DFT results

We ran PBEsol on GeSi2O6 (C222) (remark: doubtful) and found that its hole mass (harmonic mean over directions) is 3.008 m_e.
We ran PBE+D3(BJ) on NaBH8O7 (P-1) (+2% biaxial strain in the (001) plane, other dimensions held) and found that its mean distance to the nearest neighbour is 1.154 Å, its shortest distance from H to its first shell of neighbours is 0.977 Å and its longest distance from H to its first shell of neighbours is 0.999 Å.
When ordered HfS1.2Se0.8 (Cm, No. 8) (-2% (001) biaxial strain) is calculated with r²SCAN (remark: doubtful), the electron effective mass is 0.46 m_e.
When ordered Ge0.2Si0.8 (C2/m, No. 12) is calculated with GFN1-xTB (tight binding), the bulk modulus is 83 GPa.
We ran PBEsol on LuMg3 (Pm-3m) and found that its elastic constant C44 is 41.82 GPa and its Poisson's ratio (Hill average) is 0.336.
We ran PBEsol on ScCoTeSe (P3m1, No. 156) and found that its density of states within about 0.2 eV of the Fermi level is 0.880 states/eV per atom and its mean Fermi velocity is 2.801 10⁵ m/s.
When AgLiSe (P4/mmm, No. 123) (using the InLiSe cell parameters) is calculated with r²SCAN, the density of states within about 0.2 eV of the Fermi level is 0.308 states/eV per atom and the mean Fermi velocity is 4.900 10⁵ m/s.
When GaAlBN3 (P3m1, No. 156) is calculated with HSE06@PBE, the computed band gap is 4.32 eV.
When Sr2Mn2O5 (Pbam, No. 55) (ε_biax = +1.5% in the (010) plane, all other strains zero) is calculated with PBE+U (remark: not the ground state), the magnetic moment is 0.89 μB/atom.
When ordered LuGa0.5Al0.5O3 (R3, No. 146) (using the In2GaAlO6 cell parameters) is calculated with PBE, the computed band gap is 3.69 eV.
Experimentally, MnS (F-43m) has a volume of 21.95 Å³/atom (diffraction). We ran PBEsol on MnS (Fm-3m) and found that its volume is 15.9 Å³/atom.
We ran PBE on SiGeN2O (Cc, No. 9) and found that its shortest distance from Ge to its first shell of neighbours is 1.780 Å and its longest distance from Ge to its first shell of neighbours is 1.847 Å.
We ran PBEsol on CuPt-ordered GaP0.5As0.5 and found that its density is 4.772 g/cm³, its mean distance to the nearest neighbour is 2.379 Å, its lattice constant a is 3.922 Å, its lattice constant c is 19.22 Å and its mean distance from the Ga site to its 4 nearest neighbours is 2.403 Å.
We ran PBEsol on Li2AuAlN2 (Pmn21, No. 31) (remark: doubtful: it includes the strain energy of another functional's geometry) and found that its formation energy is -0.41 eV/atom.
When Ba3HfTi2O9 (Amm2) (-1% uniaxial strain along [001]) is calculated with rSCAN, the electron effective mass is 0.91 m_e.
When YLuSi2O7 (C2) (-1.6% biaxial strain in the (001) plane) is calculated with PET-OMAD-S (machine-learned potential), the energy relative to the unstrained cell is 3.940 meV/atom and the mean in-plane stress, positive in tension is -3.067 GPa.
When ordered Cd0.25Hg0.25Zn0.5Se (P3m1, No. 156) (ε_biax = +3% in the (0001) plane, all other strains zero) is calculated with PBE0, the computed smallest direct gap is 1.437 eV.
We ran MACE-MPA-0 (machine-learned potential) on In2GaTl2Sb5 (Imm2) and found that its formation energy is -0.02 eV/atom.
We ran PBE on Fe5Ni2 (C2/m, No. 12) (-1.2% (001) biaxial strain) and found that its density of states within about 0.2 eV of the Fermi level is 1.038 states/eV per atom, its spin polarisation near the Fermi level is -39.78 %, its largest spin moment on one atom is 2.633 μB and its mean in-plane stress, positive in tension is -4.397 GPa.
When Zr3GeO8 (C2/m, No. 12) is calculated with MS2, the hole mass (harmonic mean over directions) is 2.037 m_e.
We ran PBEsol on rutile (TiO2) (+1.5% (100) biaxial strain) and found that its energy relative to the unstrained cell is 4.444 meV/atom and its mean in-plane stress, positive in tension is 4.852 GPa.
When LiAlO2 (P41212) (+1.6% biaxial strain in the (001) plane) is calculated with r²SCAN, the electron effective mass is 0.48 m_e.
We ran PBE on BaMg2Pb2 (P4/nmm, No. 129) (+1.5% (001) biaxial strain) and found that its density of states within about 0.2 eV of the Fermi level is 0.291 states/eV per atom.
We ran GFN1-xTB (tight binding) on C3Si2 (R3m, No. 160) (ε_biax = +1.5% in the (0001) plane, all other strains zero) and found that its hole mass (harmonic mean over directions) is 0.941 m_e.